A15 InNb3; rSCAN; D(E) averaged from about 0.4 eV below to about 0.4 eV above EF: 1.253 states/eV per atom
RuNiGeSi (No. 1), (4,4) superlattice; DFT (PBE) (remark: doubtful: the average over energy may be far from the value at the Fermi level itself, and can even change the other way); D(E) averaged from about 0.4 eV below to about 0.4 eV above EF: 0.360 states/eV per atom
NiPtFe2 (P4/mmm), 2 + 2 superlattice; DFT (PBE) (remark: doubtful); D(E) averaged from about 0.4 eV below to about 0.4 eV above EF: 0.840 states/eV per atom; DOS spin polarization near EF: -51.83 %
Ta2CN (No. 189), (1,1) superlattice; DFT (PBE); D(E) averaged from about 0.4 eV below to about 0.4 eV above EF: 0.345 states/eV per atom
ZnBiHf (No. 123), (1,1) superlattice; LAK; D(E) averaged from about 0.4 eV below to about 0.4 eV above EF: 0.549 states/eV per atom
FeLi2O2 (No. 164); WC; D(E) averaged from about 0.4 eV below to about 0.4 eV above EF: 0.335 states/eV per atom; DOS spin polarization near EF: -99.98 %; maximum site-projected spin moment: 3.527 μB
HgCuLi2Sb2 (No. 156), (1,1) superlattice; DFT (PBEsol); D(E) averaged from about 0.4 eV below to about 0.4 eV above EF: 0.279 states/eV per atom
SnAg (No. 166); WC; D(E) averaged from about 0.4 eV below to about 0.4 eV above EF: 0.324 states/eV per atom
SnPbCSi (Pm), 4 + 4 superlattice; r²SCAN+D3(BJ); D(E) averaged from about 0.4 eV below to about 0.4 eV above EF: 0.160 states/eV per atom
Zr2Ti2SiGe (No. 38), (1,1) superlattice; r2SCAN meta-GGA; D(E) averaged from about 0.4 eV below to about 0.4 eV above EF: 1.073 states/eV per atom
TiNbTaCN2 (No. 6), (1,1) superlattice; DFT (PBEsol); D(E) averaged from about 0.4 eV below to about 0.4 eV above EF: 0.419 states/eV per atom
γ-TiAl (P4/mmm), 1 + 1 superlattice; LAK; D(E) averaged from about 0.4 eV below to about 0.4 eV above EF: 0.775 states/eV per atom; orientationally averaged unscreened plasma frequency: 4.969 eV; intraband plasma frequency ωp (E ∥ ab): 5.142 eV; c-axis unscreened plasma energy: 4.603 eV; ρ0λ averaged over transport directions: 9.430 10⁻¹⁶ Ω m²; resistivity–mean free path product in the basal plane: 8.857 10⁻¹⁶ Ω m²
Zr3CN (No. 148); DFT-LDA; D(E) averaged from about 0.4 eV below to about 0.4 eV above EF: 0.602 states/eV per atom
CoPdNi2Ge2Si2 (Pmm2), 1 + 1 superlattice; DFT-LDA; D(E) averaged from about 0.4 eV below to about 0.4 eV above EF: 0.271 states/eV per atom
NiAs-type CrTe (P63/mmc); DFT (PBE); D(E) averaged from about 0.4 eV below to about 0.4 eV above EF: 0.669 states/eV per atom; DOS spin polarization near EF: 33.35 %; maximum site-projected spin moment: 3.034 μB; vs measured: ordered moment 2.45 μB (NiAs type, for Cr)
PdPb4 (Ccce); LAK; D(E) averaged from about 0.4 eV below to about 0.4 eV above EF: 0.464 states/eV per atom
Zr2N (No. 136); DFT (PBE); D(E) averaged from about 0.4 eV below to about 0.4 eV above EF: 0.503 states/eV per atom
silver subfluoride (Ag2F) (P-3m1); DFT (PBEsol); D(E) averaged from about 0.4 eV below to about 0.4 eV above EF: 0.125 states/eV per atom
W2Ta2Se7S (No. 6), (2,2) superlattice; DFT-LDA; D(E) averaged from about 0.4 eV below to about 0.4 eV above EF: 0.352 states/eV per atom
RuTiLaKO6 (No. 99), (1,1) superlattice; MS2; D(E) averaged from about 0.4 eV below to about 0.4 eV above EF: 0.343 states/eV per atom
Nb2TiHfC2N2 (No. 156), (1,1) superlattice; r2SCAN meta-GGA; D(E) averaged from about 0.4 eV below to about 0.4 eV above EF: 0.233 states/eV per atom
Fe2SiP (Pmc21); DFT (PBE); D(E) averaged from about 0.4 eV below to about 0.4 eV above EF: 0.717 states/eV per atom
AuAg (No. 123), (3,3) superlattice; DFT (PBEsol); D(E) averaged from about 0.4 eV below to about 0.4 eV above EF: 0.258 states/eV per atom; orientationally averaged unscreened plasma frequency: 8.687 eV; intraband plasma frequency ωp (E ∥ ab): 8.829 eV; c-axis unscreened plasma energy: 8.396 eV; ρ0λ averaged over transport directions: 8.691 10⁻¹⁶ Ω m²; resistivity–mean free path product in the basal plane: 8.348 10⁻¹⁶ Ω m²; vs measured: Au0.5Ag0.5 (alloy, Fm-3m): plasma energy 9.02 eV (film, Drude term of a Drude plus two-critical-point model)
Zn4Ni3Mn (No. 123); DFT (PBE); D(E) averaged from about 0.4 eV below to about 0.4 eV above EF: 0.473 states/eV per atom; DOS spin polarization near EF: -25.86 %; maximum site-projected spin moment: 3.354 μB
ZrHfCN (No. 187), (4,4) superlattice; DFT (PBE); D(E) averaged from about 0.4 eV below to about 0.4 eV above EF: 0.242 states/eV per atom
LiAlPBr (P63mc); LAK; D(E) averaged from about 0.4 eV below to about 0.4 eV above EF: 0.222 states/eV per atom
V4ZrHf (No. 51), (2,2) superlattice; r2SCAN meta-GGA; D(E) averaged from about 0.4 eV below to about 0.4 eV above EF: 1.755 states/eV per atom
VMoS2TeSe (No. 156), (2,2) superlattice; LAK; D(E) averaged from about 0.4 eV below to about 0.4 eV above EF: 0.212 states/eV per atom; DOS spin polarization near EF: -32.53 %; maximum site-projected spin moment: 1.015 μB
WMoN2 (No. 156), (2,2) superlattice; optB88-vdW; D(E) averaged from about 0.4 eV below to about 0.4 eV above EF: 0.391 states/eV per atom
NiCoSi2 (No. 25); DFT-LDA; D(E) averaged from about 0.4 eV below to about 0.4 eV above EF: 0.433 states/eV per atom; maximum site-projected spin moment: 0.000 μB
Co2FeAl (No. 123); DFT-LDA; D(E) averaged from about 0.4 eV below to about 0.4 eV above EF: 0.649 states/eV per atom; DOS spin polarization near EF: -15.62 %; maximum site-projected spin moment: 2.583 μB; vs measured: CoFe0.5Al0.5 (Pm-3m): ordered moment 2.68 μB (film, 10 nm, for Fe, 300 K, XMCD sum rules)
MoWCSi (No. 156); r2SCAN meta-GGA; D(E) averaged from about 0.4 eV below to about 0.4 eV above EF: 0.394 states/eV per atom